vdW-DF run on rhombohedral In7GaN5Sb3 (R3m) finished: density of states within about 0.4 eV of the Fermi energy = 0.221 states/eV per atom
MEAM (force field) run on monoclinic FeCo4Ni8 (C2/m), external pressure of 2 GPa finished: atomic volume = 11.0 Å³ per atom
rev-vdW-DF2 run on AgS2TaO7 (Cmcm), +1.6% biaxial strain in the (100) plane finished: hole conductivity effective mass (directional harmonic mean) = 4.312 m_e, energy difference ΔE with respect to the unstrained lattice = 2.396 meV atom⁻¹, average in-plane normal stress (+ tensile, − compressive) = 1.973 GPa
DFT-PBEsol run on CoIr4Fe3 (I4/mmm) (remark: doubtful) finished: density of states within about 0.4 eV of the Fermi energy = 1.289 states/eV per atom, spin polarization near the Fermi level = 1.38 %
AM05 run on rhombohedral CoPd2PtTe6 (R-3), external pressure of 2 GPa (remark: doubtful) finished: density of states within about 0.2 eV of the Fermi energy = 0.468 states/eV per atom
DFT-PBEsol run on Cr3AgO8 (C2/m) finished: unit cell dimension a = 8.415 Å, b lattice parameter = 5.459 Å, unit cell dimension c = 6.861 Å, crystallographic density D_x = 4.136 g cm⁻³, mean NN distance = 1.715 Å, conventional unit cell angle β = 93.32 degrees
HSE06+D3(BJ) run on InAl3Se4 (P63mc) finished: strong optical absorption onset E_onset at 10 μm⁻¹ = 3.299 eV, reflectance at 589 nm = 21.67 %, refractive index at 589 nm = 2.742, k (589 nm) = 0.000, refractive index at 193 nm = 2.251, k (193 nm) = 2.325
HSE06+D3 run on monoclinic C13H10N4Te5 (C2), +1.5% biaxial strain in (010), no Poisson relaxation finished: mean NN distance = 1.295 Å, shortest C–neighbor distance in the first coordination shell = 1.082 Å, longest C bond length in the first coordination shell = 1.421 Å
HSE12s run on L12 TiPd3 finished: atomic volume = 14.6 Å³ per atom; vs experiment: volume 13.94 Å³/atom (diffraction)
DFT-HSE06 run on trigonal UBi2O6 (P-3m1) finished: computed minimum direct band gap = 2.982 eV
TASK run on cubic SrSiCl6 (Fm-3m), keeping the BaSiCl6 lattice finished: conduction-band effective mass = 0.68 m_e
DFT-PBEsol run on tetragonal Hf2VSi2 (P4/mbm) finished: reflectance at 589 nm = 50.59 %, refractive index at 589 nm = 3.207, refractive index at 193 nm = 2.129, k (193 nm) = 2.500
DFT-HSE06 run on tetragonal ZrTiPd2Cu2Al2 (P-4m2), +2.25% strain along the [001] axis, no transverse cell relaxation finished: density of states within about 0.2 eV of the Fermi energy = 0.299 states/eV per atom
DFT-PBEsol run on rhombohedral Ca3MgC4N8 (R-3m) finished: C13 = 57.27 GPa, C33 = 236.4 GPa, C44 = 7.11 GPa, polycrystalline Poisson's ratio ν (Hill average) = 0.374
DFT-HSE06 run on tetragonal Al2SbBi (P-4m2) finished: computed minimum direct band gap = 1.152 eV
r2SCAN+D3(BJ) run on orthorhombic zirconium trisulfide (Cmcm) finished: conduction-band effective mass = 0.77 m_e